Simulation summary

## GePt$_2$Si [Pmn2$_1$, no. 31]
DFT (LDA) results
volume per atom: 15.2 Å3/atom

## Ge2STe [Cm], (010) surface, 8.1 Å film
HSE06@PBE results
calculated minimum direct band gap: 1.611 eV

## O$_5$Ta$_2$ [Cmmm, no. 65], (0 1 0) surface plane, film 19.7 angstroms in thickness
DFT-PBE results
mean distance to the closest neighbouring atom: 1.945 Å
separation of the film's two opposite outermost atomic planes: 17.69 Å
shortest interatomic contact: 1.893 Å

## BiSSbTe$_2$, ultrathin sheet
DFT-PBEsol results
unit-cell edge length a: 4.158 Å
unit cell dimension b: 7.221 Å
separation of the outermost nuclei along the surface normal: 6.936 Å

## AlAs$_2$In$_4$P$_2$Sb [C2, no. 5]
DFT-PBEsol results
harmonic average of the effective mass of holes over crystal directions: 0.071 m_0
ΔE$_{mix}$ vs. I$\bar{4}$ In$_4$AlP$_4$Sb and I$\bar{4}$ In$_4$AlAs$_4$Sb: 1.324 meV atom⁻¹

## In$_2$SSe [P6$_3$mc, no. 186], ultrathin sheet, 2 ML
PBE+D3 results
remark: doubtful
ionization potential (IP): 5.67 eV

## Al$_2$Ca$_3$GaSb [Imm2, no. 44], (1 0 0) surface plane, film 8.6 angstroms in thickness
DFT-PBE results
vacuum work function: 3.54 eV

## Al2AsP [P3m1]
hybrid DFT (HSE06) results
calculated max. energy gap near E$_F$: 2.580 eV
calculated energy gap between occupied and unoccupied states: 2.580 eV

## Hf2Ti2C3N [R3m], neutral C vacancy (site 3 of 3), 32-atom cell
DFT-PBEsol results
density of states N(E) averaged over approximately E$_F$ ± 0.4 eV: 0.246 states/eV per atom

## BeZn2S2Te [Imm2], (010) surface, 3.9 Å film
HSE06@PBE results
calculated minimum direct band gap: 2.782 eV

## MoSTe$_3$W [P3m1, no. 156], neutral Te vacancy (site 1 of 3), supercell of 24 atoms
DFT (LDA) results
calculated energy gap between occupied and unoccupied states: 0.097 eV

## Al$_3$BGa$_2$In$_6$Sb$_{12}$ [P1, no. 1]
DFT-PBEsol results
calculated bandgap: 0.00 eV

## NiPtSi$_2$ [Pmc2$_1$, no. 26], neutral Ni vacancy, 32-atom host supercell, chemical potentials taken from the elemental phases
PET-OMat-S (machine-learned potential) results
defect formation enthalpy ΔH$_f$: 1.78 eV

## GeSSe [C2, no. 5]
DFT-PBEsol results
calculated max. energy gap near E$_F$: 1.557 eV
calculated energy gap between occupied and unoccupied states: 1.557 eV

## CuPt-ordered GaInP$_2$ [R3m, no. 160]
PET-OMAD-S+D3(BJ) (machine-learned potential) results
volume per atom: 22.1 Å3/atom

## AsIn$_2$O$_5$ [P$\bar{1}$, no. 2]
MACE-MPA-0 (machine-learned potential) results
bulk modulus B: 82 GPa

## Bi$_2$O$_2$Se [I4/mmm, no. 139], (1 0 1) surface plane, film 11.1 angstroms in thickness
HSE06@PBE results
calculated minimum direct band gap: 2.199 eV

## AgCu$_3$Pt$_2$ [Amm2, no. 38]
PET-OMAD-S (machine-learned potential) results
bulk modulus B: 174 GPa

## GaTe [R3m, no. 160]
rev-vdW-DF2 results
volume per atom: 30.7 Å3/atom
observed: GaTe (C2/m): volume 29.94 Å³/atom (diffraction)

## BeNaSb [P6$_3$/mmc, no. 194], (0001) biaxial strain, ε$_∥$ = -1.6%
DFT-PBEsol results
unit-cell edge length a: 4.074 Å
unit-cell parameter c: 9.240 Å
observed: unstrained BeNaSb (Ni2In type, P63/mmc): a = 4.144, c = 9.32 Å (X-ray diffraction)

## Ge$_2$Si$_5$Sn [Pm, no. 6]
GFN1-xTB (tight binding) results
volume per atom: 23.6 Å3/atom

## zinc-blende AlN, (1 1 0) surface plane, film 15.6 angstroms in thickness
PBE+D3 results
ionization potential (IP): 5.72 eV
observed: AlN (P63mc): ionisation energy 9.5 eV (air-exposed epitaxial film, unchanged after sputter and anneal, synchrotron ARUPS)

## Al$_2$CuNi [P4/mmm, no. 123], (1 1 0) surface plane, film 8.2 angstroms in thickness
DFT (r2SCAN) results
vacuum work function: 4.81 eV

## Al$_2$HfNiTi$_3$Zr$_2$ [Amm2, no. 38]
DFT (LDA) results
volume per atom: 17.2 Å3/atom

## cubic F$_3$Sc
DFT-PBEsol results
remark: doubtful
conduction-band effective mass: 1.55 m_0

## α′-Ag$_3$In [Pm$\bar{3}$m, no. 221], (1 1 1) surface plane, film 12.2 angstroms in thickness
DFT-PBE results
vacuum work function: 4.34 eV

## Na3Ag2Cl5 [C2/m]
DFT-PBE results
frequency of the lowest Γ-point optical mode (negative values denote imaginary frequencies): 40.98 cm-1

## alpha-Sc, substitutional Ti dopant, sublattice concentration 1/36
DFT-PBEsol results
unit-cell edge length a: 3.266 Å
unit-cell parameter c: 5.068 Å
average of the 12 shortest interatomic distances from the doping site: 3.155 Å
change in average atomic volume: -0.953 %

## SSeSn$_3$Te [P3m1, no. 156], neutral Sn vacancy (next to 3 S and 3 Se), supercell of 24 atoms
DFT (r2SCAN) results
calculated max. energy gap near E$_F$: 0.417 eV
calculated energy gap between occupied and unoccupied states: 0.000 eV

## O$_3$SZn$_4$ [Pm$\bar{3}$m, no. 221]
DFT-PBEsol results
calculated bandgap: 0.78 eV

## RuNi [R-3m], (10-10) surface, 5.2 Å film
DFT-PBEsol results
density of states N(E) averaged over approximately E$_F$ ± 0.2 eV: 1.894 states/eV per atom

## CuO$_2$Sn [P4mm, no. 99], ultrathin sheet, 2 ML
PBE+D3(BJ) results
remark: doubtful
energy of cleavage: 0.46 J/m²